DFT results

[r2SCAN meta-GGA] ZnMg3S4 (P-43m): E_f = -1.4 eV per atom
[N12] MgNbOsAl (F4̄3m, No. 216) (remark: doubtful): direction-averaged optical dielectric constant = 27.61, polarization-averaged long-wavelength refractive index = 5.255
[r2SCAN meta-GGA] Sr₃N₂ (C2/m, No. 12): mass per unit volume = 4.517 g cm⁻³, average nearest-neighbor distance = 2.559 Å, lattice parameter a = 15.93 Å, lattice parameter b = 4.064 Å, c = 10.08 Å, conventional unit cell angle β = 100.6 °
[PET-OMAD-S (machine-learned potential)] In₆GaP₆Sb (R3m, No. 160): second-order elastic constant C44 = 25.95 GPa, isotropic Poisson ratio (VRH) = 0.296, Vickers hardness (empirical model) = 4.267 GPa, isotropic aggregate V_P = 4.458 km/s, speed of sound (shear waves, polycrystal) = 2.401 km/s, θ_D^el = 270.1 K
[GGA-PBEsol] ω-Ti: cell volume per atom = 16 Å^3/atom [observed: Ti (P63/mmc): volume = 17.66 Å³/atom (diffraction)]
[optB86b-vdW] W3Si2 (P4/mbm), +2% biaxial strain in the (001) plane, other dimensions held: electronic DOS in a window of about ±0.2 eV centered on the Fermi energy = 0.554 states/eV per atom
[GGA-PBEsol] 4H(b)-TaSe₂: electronic DOS in a window of about ±0.4 eV centered on the Fermi energy = 0.554 states/eV per atom
[MS-B86bl] Sc₂MnCuSi₄ (Amm2, No. 38): magnetic moment per atom = 0.2 μB/atom
[r2SCAN meta-GGA] CdZnGeSe₄ (I4̄, No. 82), (001) in-plane biaxial strain of -4.5% (remark: doubtful): reciprocal of the direction-averaged inverse hole effective mass = 0.726 m₀
[r²SCAN+rVV10] Ta3MoSe8 (Imm2), +1% uniaxial strain along [100]: electronic DOS in a window of about ±0.4 eV centered on the Fermi energy = 0.559 states/eV per atom
[PET-MAD-S 1.6 (machine-learned potential)] MgCd3S3Se (Pmmm), -0.75% biaxial strain in the (100) plane: cell volume per atom = 20 Å^3/atom
[PET-OMAD-S (machine-learned potential)] Au₂ZnGeS₄ (Pmn2₁, No. 31) (remark: without LO-TO splitting): maximum zone-center phonon frequency (no LO-TO splitting) = 371 cm^-1